Computed values

HfTe5 in Cmcm / PBE+D3(BJ) / a-axis length: 3.957 Å / unit-cell edge length b: 14.31 Å / unit cell dimension c: 13.61 Å / theoretical density: 7.035 g/cm^3 / mean nearest-neighbor separation: 2.891 Å; vs observed: a = 3.974, b = 14.492, c = 13.73 Å (diffraction, on the paper's own axes), density = 6.806 g/cm³ (298 K, pycnometry)
Y2Ga5BN8 in #156, at 9 GPa / PBE / a-axis length: 3.226 Å / unit cell dimension c: 21.20 Å / theoretical density: 5.643 g/cm^3 / mean nearest-neighbor separation: 1.901 Å / average nearest-neighbor distance at the 4-coordinate Ga site: 1.953 Å
ordered W0.5Mo0.5S2, 2D sheet / PBE / a-axis length: 3.185 Å / unit-cell edge length b: 5.517 Å / mean nearest-neighbor separation: 2.414 Å / thickness d from the bottommost to the topmost atom: 3.135 Å / smallest first-neighbour distance of sulfur: 2.412 Å / longest S–neighbour distance in the first coordination sphere: 2.420 Å
rutile germanium(IV) oxide / r2SCAN / a-axis length: 4.414 Å / unit cell dimension c: 2.878 Å / theoretical density: 6.197 g/cm^3 / mean nearest-neighbor separation: 1.881 Å / smallest first-neighbour distance of germanium: 1.881 Å / longest Ge–neighbour distance in the first coordination sphere: 1.909 Å; vs observed: a = 4.396 Å (298 K, X-ray powder diffraction), density = 6.24 g/cm³ (tetragonal)
W2MoS4Se2, 2D sheet / PBEsol / a-axis length: 3.186 Å / unit-cell edge length b: 16.54 Å / mean nearest-neighbor separation: 2.422 Å / thickness d from the bottommost to the topmost atom: 3.299 Å
ordered Sn0.5Si0.5O2 in #4, +0.5% biaxial strain in the (010) plane / PBEsol / a-axis length: 5.358 Å / unit-cell edge length b: 4.232 Å / unit cell dimension c: 7.847 Å / theoretical density: 3.935 g/cm^3 / mean nearest-neighbor separation: 1.745 Å / smallest first-neighbour distance of tin: 1.938 Å
GaTiTaO6 in #102, at 7.5 GPa / PBE / a-axis length: 4.619 Å / unit cell dimension c: 9.002 Å / theoretical density: 6.821 g/cm^3 / mean nearest-neighbor separation: 1.964 Å
Ge3C in #156 / PBEsol / a-axis length: 3.604 Å / unit cell dimension c: 12.07 Å / theoretical density: 5.623 g/cm^3 / mean nearest-neighbor separation: 2.137 Å / smallest first-neighbour distance of carbon: 1.983 Å / longest C–neighbour distance in the first coordination sphere: 2.160 Å
InAlO3 in #161, +3% biaxial strain in the (0001) plane / PBE / a-axis length: 5.355 Å / unit cell dimension c: 13.26 Å / theoretical density: 5.744 g/cm^3 / mean nearest-neighbor separation: 1.984 Å / smallest first-neighbour distance of oxygen: 1.939 Å / longest O–neighbour distance in the first coordination sphere: 2.327 Å
AlBAs2 in Cm / PBEsol / a-axis length: 14.65 Å / unit-cell edge length b: 3.442 Å / unit cell dimension c: 10.73 Å / theoretical density: 4.148 g/cm^3 / mean nearest-neighbor separation: 2.145 Å / β angle of the conventional unit cell: 123.6 deg
ordered Ga0.5Al0.5N in #160 / PBEsol / a-axis length: 3.138 Å / unit cell dimension c: 15.37 Å / theoretical density: 4.741 g/cm^3 / mean nearest-neighbor separation: 1.905 Å / smallest first-neighbour distance of nitrogen: 1.889 Å / longest N–neighbour distance in the first coordination sphere: 1.957 Å
ordered InGa0.5Al0.5O3 in #187 / PBEsol / a-axis length: 3.293 Å / unit cell dimension c: 11.98 Å / theoretical density: 6.230 g/cm^3 / mean nearest-neighbor separation: 1.964 Å
Pb4Nb2O9 in #164, at 8 GPa / r2SCAN / a-axis length: 5.697 Å / unit cell dimension c: 7.883 Å / theoretical density: 8.684 g/cm^3 / mean nearest-neighbor separation: 2.094 Å / smallest first-neighbour distance of niobium: 1.848 Å / longest Nb–neighbour distance in the first coordination sphere: 1.848 Å
tungsten(IV) sulfide in #194, -1.5% biaxial strain in the (0001) plane / PBE+D3(BJ) / a-axis length: 3.107 Å / unit cell dimension c: 12.20 Å / theoretical density: 8.075 g/cm^3 / mean nearest-neighbor separation: 2.398 Å / smallest first-neighbour distance of sulfur: 2.398 Å / longest S–neighbour distance in the first coordination sphere: 2.398 Å; vs observed: unstrained WS2 (2H, P63/mmc): a = 3.15, c = 12.27 Å; unstrained WS2 (hexagonal, P63/mmc): density = 7.5 g/cm³ (298 K)
LiPtF6 in R-3, -0.5% uniaxial strain along [0001] / PBE / a-axis length: 5.189 Å / unit cell dimension c: 13.61 Å / theoretical density: 4.961 g/cm^3 / mean nearest-neighbor separation: 1.938 Å / smallest first-neighbour distance of lithium: 2.043 Å / longest Li–neighbour distance in the first coordination sphere: 2.043 Å; vs observed: unstrained LiPtF6 (R-3): a = 5.024, c = 13.623 Å
silver metaniobate in #63, -0.5% uniaxial strain along [001] / PBEsol / a-axis length: 7.746 Å / unit-cell edge length b: 7.840 Å / unit cell dimension c: 7.806 Å / theoretical density: 6.972 g/cm^3 / mean nearest-neighbor separation: 2.074 Å / smallest first-neighbour distance of silver: 2.340 Å; vs observed: unstrained AgNbO3 (phase not stated): density = 6.8 g/cm³ (theoretical (X-ray) density)
Sn5Ge3O8 in Cm / rVV10 / a-axis length: 5.412 Å / unit-cell edge length b: 5.402 Å / unit cell dimension c: 19.08 Å / theoretical density: 5.594 g/cm^3 / mean nearest-neighbor separation: 2.118 Å / β angle of the conventional unit cell: 90.05 deg
SrSi2 in P4132 / r2SCAN / a-axis length: 6.544 Å / theoretical density: 3.408 g/cm^3 / mean nearest-neighbor separation: 2.684 Å; vs observed: a = 6.515 Å (cubic, about 1.5 wt% Ca impurity, X-ray powder diffraction), density = 3.45 g/cm³ (cubic, about 1.5 wt% Ca impurity, X-ray density)
ordered Sc0.5In0.5N in #10 / PBEsol / a-axis length: 5.586 Å / unit-cell edge length b: 3.238 Å / unit cell dimension c: 10.68 Å / theoretical density: 6.555 g/cm^3 / mean nearest-neighbor separation: 2.254 Å / β angle of the conventional unit cell: 99.76 deg
TbMn4Sb12 in #204 / PBE / a-axis length: 9.313 Å
HfMo2ReS8 in #156 / PBE+D3(BJ) / a-axis length: 3.256 Å / unit cell dimension c: 23.78 Å / theoretical density: 6.184 g/cm^3 / mean nearest-neighbor separation: 2.433 Å / smallest first-neighbour distance of sulfur: 2.389 Å / longest S–neighbour distance in the first coordination sphere: 2.504 Å
In6Se7 in P21/m, +2% uniaxial strain along [100] / r2SCAN / a-axis length: 9.716 Å / unit-cell edge length b: 4.078 Å / unit cell dimension c: 17.78 Å / theoretical density: 5.966 g/cm^3 / mean nearest-neighbor separation: 2.728 Å / smallest first-neighbour distance of selenium: 2.657 Å; vs observed: In6Se7 (P21/m): a = 9.433, b = 4.068 Å (300 K, powder X-ray diffraction, on the paper's own axes)
VMo3N4 in #164 / PBE / a-axis length: 2.841 Å / unit cell dimension c: 11.17 Å / theoretical density: 8.401 g/cm^3 / mean nearest-neighbor separation: 2.142 Å
ThGeO4 in I41/a, +1.5% biaxial strain in the (001) plane / r2SCAN / a-axis length: 5.229 Å / unit cell dimension c: 11.37 Å / theoretical density: 7.874 g/cm^3 / mean nearest-neighbor separation: 1.885 Å / smallest first-neighbour distance of germanium: 1.778 Å / longest Ge–neighbour distance in the first coordination sphere: 1.778 Å; vs observed: unstrained ThGeO4 (scheelite (α), I41/a): density = 8.05 g/cm³ (X-ray density); unstrained ThGeO4 (scheelite, I41/a): a = 5.141, c = 11.54 Å
NiAs-type chromium(II) telluride in #194 / PBE / a-axis length: 4.131 Å / unit cell dimension c: 6.305 Å / theoretical density: 6.402 g/cm^3 / mean nearest-neighbor separation: 2.859 Å; vs observed: a = 3.98, c = 6.21 Å (NiAs type (B8))
GaB3N3P in #25, at 4 GPa / rev-vdW-DF2 / a-axis length: 2.800 Å / unit-cell edge length b: 6.054 Å / unit cell dimension c: 5.056 Å / theoretical density: 3.394 g/cm^3 / mean nearest-neighbor separation: 1.546 Å / smallest first-neighbour distance of phosphorus: 1.776 Å
Ba3Ti2SnO9 in P4/mmm, at 4 GPa / PBE / a-axis length: 4.050 Å / unit cell dimension c: 12.11 Å / theoretical density: 6.440 g/cm^3 / mean nearest-neighbor separation: 2.167 Å / smallest first-neighbour distance of titanium: 1.964 Å / longest Ti–neighbour distance in the first coordination sphere: 2.025 Å
Na2H4NiSe2O10 in #2, +1% biaxial strain in the (100) plane / PBE / a-axis length: 5.561 Å / unit-cell edge length b: 6.068 Å / unit cell dimension c: 7.399 Å / theoretical density: 3.292 g/cm^3 / mean nearest-neighbor separation: 1.558 Å / smallest first-neighbour distance of selenium: 1.653 Å; vs observed: Na2H4NiSe2O10 (P-1): a = 5.912, b = 7.182, c = 5.511 Å (structure determination, on the paper's own axes)
Sn3SSeTe in #107 / PBEsol / a-axis length: 4.252 Å / unit cell dimension c: 18.14 Å / theoretical density: 6.021 g/cm^3 / mean nearest-neighbor separation: 2.840 Å / smallest first-neighbour distance of selenium: 2.818 Å / longest Se–neighbour distance in the first coordination sphere: 3.366 Å
RuNiSi2 in #4, +0.8% uniaxial strain along [001] / PBEsol / a-axis length: 4.550 Å / unit-cell edge length b: 4.589 Å / unit cell dimension c: 4.596 Å / theoretical density: 7.473 g/cm^3 / mean nearest-neighbor separation: 2.373 Å / smallest first-neighbour distance of silicon: 2.363 Å
Ge3SnZr2O9 in #65, at 12 GPa / r2SCAN / a-axis length: 5.766 Å / unit-cell edge length b: 17.00 Å / unit cell dimension c: 3.896 Å / theoretical density: 5.765 g/cm^3 / mean nearest-neighbor separation: 2.044 Å
L11 NiCu, +2% biaxial strain in the (0001) plane / PBEsol / a-axis length: 2.523 Å / unit cell dimension c: 12.04 Å / theoretical density: 9.174 g/cm^3 / mean nearest-neighbor separation: 2.480 Å / smallest first-neighbour distance of copper: 2.480 Å / longest Cu–neighbour distance in the first coordination sphere: 2.523 Å